crystal  space group  system  theory  remark  result  measured
monoclinic Sn$_{2}$Ge$_{2}$SeS$_{2}$Te  Pm  ε_[001] = -1.6%, uniaxial  rev-vdW-DF2  -  electron effective mass 0.48 mₑ  -
orthorhombic SnTiPb$_{2}$O$_{6}$  Pmm2  (100)-plane biaxial strain: +1.5%, cell clamped out of plane  DFT-PBE  -  electron effective mass 0.58 mₑ  -
rhombohedral TiSi$_{5}$C$_{6}$  R3  -  DFT-PBE  -  formation energy per atom -0.19 eV/atom  -
ZnSnO3  C2/m  +3.6% uniaxial strain along [010]  DFT-PBEsol  -  V/N 12.4 Å^3/atom  -
trigonal MoWSeTe$_{3}$  P3m1  -  rev-vdW-DF2  -  unit-cell parameter a 3.487 Å; length of lattice vector c 13.83 Å; ρ$_{calc}$ 8.453 g/cm^3; average nearest-neighbor distance 2.680 Å; minimum distance from Mo to its nearest neighbors 2.569 Å; largest Mo–ligand distance in the first coordination shell 2.738 Å  -
cubic ordered Hf$_{0.75}$Ti$_{0.25}$N  Pm$\bar{3}$m  -  DFT (r2SCAN)  -  formation energy per atom -1.97 eV/atom  -
palladium platinum nickel oxide (PdPtNi₂O₄)  C2/m  (100) in-plane biaxial strain of +2.4%, no out-of-plane cell relaxation  MACE-MPA-0 (machine-learned potential)  -  elastic strain energy 8.926 meV atom⁻¹; avg. in-plane stress (+ = tension) 5.116 GPa  -
trigonal AlIr  P3m1  -  PET-OMat-S (machine-learned potential)  -  V/N 14.6 Å^3/atom  -
InAlPSb  Pmm2  -  GW (G0W0@PBE)  -  calculated E$_{g}$ (direct) 0.656 eV  -
tetragonal Zn$_{3}$SeTe$_{2}$  I$\bar{4}$m2  Imm2 ordering  DFT-PBEsol  -  V/N 25.9 Å^3/atom  -
rhombohedral Ru$_{3}$W$_{2}$  R$\bar{3}$m  -  PET-OMat-S (machine-learned potential)  -  elastic stiffness constant C$_{44}$ 98.55 GPa  -
tetragonal AlTi$_{2}$La$_{3}$O$_{9}$  P4/mmm  -1% biaxial strain parallel to (100)  DFT-PBEsol  -  V/N 11.4 Å^3/atom  -
trigonal Al$_{2}$Ga$_{5}$InS$_{8}$  P3m1  -  PBE+D3(BJ)  -  V/N 21.9 Å^3/atom  -
rhombohedral ZrHfSnBaO$_{6}$  R3m  -  MACE-MPA-0 (machine-learned potential)  without LO-TO splitting  top zone-centre optical mode 763 cm-1  -
monoclinic CrPdO$_{2}$  C2/m  ε_[010] = -1.5%, uniaxial  HSE03  -  magnetic moment 0.00 Bohr magnetons per atom  -
1T-palladium ditelluride  -  under 3 GPa pressure  PET-MAD-S 1.6 (machine-learned potential)  -  V/N 23.9 Å^3/atom  PdTe2 (P-3m1) at ambient pressure: volume 23.90 Å³/atom (113 K, diffraction)
hexagonal MoLa$_{2}$N$_{2}$O$_{2}$  P$\bar{6}$m2  under 2.5 GPa pressure  DFT-PBEsol  -  N(E) within ~0.2 eV of E$_{F}$ 0.272 states/eV per atom; maximum spin magnetic moment on a single atom 0.850 Bohr magnetons  -
tetragonal perovskite PTO  -  +1.2% biaxial strain parallel to (100)  MS2  -  calculated band gap E$_{g}$ 1.94 eV  -
monoclinic ordered Ge$_{0.5}$Si$_{4.5}$C$_{2}$  Cm  +1% biaxial strain parallel to (100)  DFT (r2SCAN)  -  largest C–ligand distance in the first coordination shell 2.069 Å; lattice strain Δd/d$_{0}$ of the (100) planes -0.408 %  -
nickeline (nickel arsenide)  -  -2% biaxial strain parallel to (0001)  MACE-MPA-0 (machine-learned potential)  -  V/N 14.3 Å^3/atom  unstrained NiAs (P63/mmc): volume 14.07 Å³/atom (diffraction)
trigonal lanthana  P$\bar{3}$m1  +2.4% biaxial strain parallel to (10$\bar{1}$0)  r2SCAN+D4  -  lowest q = 0 optical phonon frequency ν$_{opt}$ (minus sign if imaginary) 98.94 cm-1  -
hexagonal ordered InSe$_{0.5}$S$_{0.5}$  P6$_{3}$mc  -  PBE+D3  -  electron effective mass 0.11 mₑ  -
TiNbO4  I-4m2  -  MACE-MPA-0 (machine-learned potential)  -  V/N 12.5 Å^3/atom  -
orthorhombic VTa$_{3}$O$_{10}$  Amm2  -  PET-OMAD-S (machine-learned potential)  without LO-TO splitting  top zone-centre optical mode 1009 cm-1  -
TiS  P63/mmc  +1.5% uniaxial strain along [11-20]  DFT-PBE  -  V/N 15.0 Å^3/atom  unstrained TiS (P63/mmc): volume 15.18 Å³/atom (diffraction)
orthorhombic WTi  Cmmm  ε_[001] = +2.4%, uniaxial  PBEsol+SOC  -  calculated band gap E$_{g}$ 0.00 eV  -
orthorhombic In$_{2}$CuAg  Pmm2  under 4 GPa pressure  LAK  -  N(E) within ~0.2 eV of E$_{F}$ 0.248 states/eV per atom; Fermi velocity averaged over the Fermi surface 9.911 10⁵ m/s  -
MgAgAs-type PtTiGe  -  ε_[001] = +0.8%, uniaxial  PET-OMAD-S (machine-learned potential)  without LO-TO splitting  top zone-centre optical mode 244 cm-1  -
zinc-blende Si$_{0.5}$Ge$_{0.5}$  -  -  DFT-PBE  -  V/N 22.5 Å^3/atom  -
germanium diselenide  -  two-dimensional crystal  DFT-PBEsol  without LO-TO splitting  top zone-centre optical mode 281 cm-1  -
HfSn2GeO8  Imm2  -  GLLB-SC  -  directionally averaged hole effective mass (harmonic mean) 1.919 mₑ  -
tetragonal TaRuBa$_{2}$O$_{6}$  P4/mmm  -  DFT-PBE  -  maximum spin magnetic moment on a single atom 0.789 Bohr magnetons  -